DFT results

formula	space group	method	bulk modulus [GPa]	experiment
Cu₂NiPt	R-3m, #166	MACE-MPA-0 (machine-learned potential)	169	-
yellow ITl	-	rev-vdW-DF2	16	bulk modulus = 17.1 GPa
ordered Zr₀.₂₅Hf₀.₇₅O₂	C222, #21	SevenNet-l3i5+D3(BJ) (machine-learned potential)	186	-
HfTe₂	P6₃mc, #186	optB88-vdW	26	-
YIn7N8	Cmmm	SevenNet-0 (machine-learned potential)	155	-
Heusler GeLiPd₂	Fm-3m, #225	rev-vdW-DF2	121	-
ordered Cd₀.₇₅Zn₀.₂₅Se	P2₁, #4	PET-OMAD-S+D3(BJ) (machine-learned potential)	58	-
rock-salt ZrN	Fm-3m	DFT-PBEsol	270	bulk modulus = 216 GPa (single crystal, from measured single-crystal elastic constants)
ordered MnP₀.₅As₀.₅	Pmn2₁, #31	MACE-MPA-0 (machine-learned potential)	115	-
ordered Sn₀.₈₇₅Si₀.₁₂₅	P3m1, #156	DFT-r2SCAN	46	-
tetragonal BiIO	P4/nmm, #129	CHGNet 0.3.0+D3(BJ) (machine-learned potential)	37	-
YCo3AlSi	P6/mmm	MACE-MPA-0 (machine-learned potential)	139	-
TiMoCo4	F-43m	PET-OMat-S (machine-learned potential)	196	-
ordered Ga₀.₅In₀.₅As₀.₂₅Sb₀.₇₅	Pm, #6	MACE-MPA-0 (machine-learned potential)	45	-
ordered InSe₀.₇₅S₀.₂₅	Pm, #6	SevenNet-l3i5+D3(BJ) (machine-learned potential)	30	-
2H-SeZn	-	DFT-PBEsol	65	SeZn (F-43m): bulk modulus = 62.4 GPa
GaMg₃N	Pm-3m, #221	DFT-PBEsol	77	-
t-Se	-	DFT-PBEsol	29	bulk modulus = 7.9 GPa (298 K, isothermal, crystalline)
AlBaGe	P-6m2, #187	DFT-r2SCAN	48	-
FeCo3Ni2	P3m1	PET-OMat-S (machine-learned potential)	145	-
Co₃Fe₃Ni₄	P4mm, #99	MEAM (force field)	190	-
ordered Si₀.₅Ge₀.₅	P6₃/mmc, #194	GFN1-xTB (tight binding)	104	-
ordered MoSe₁.₅Te₀.₅	Imm2, #44	PET-MAD-S 1.6+D3(BJ) (machine-learned potential)	41	-
ordered CdSe₀.₈Te₀.₂	I-4m2, #119	PET-OMat-S (machine-learned potential)	42	-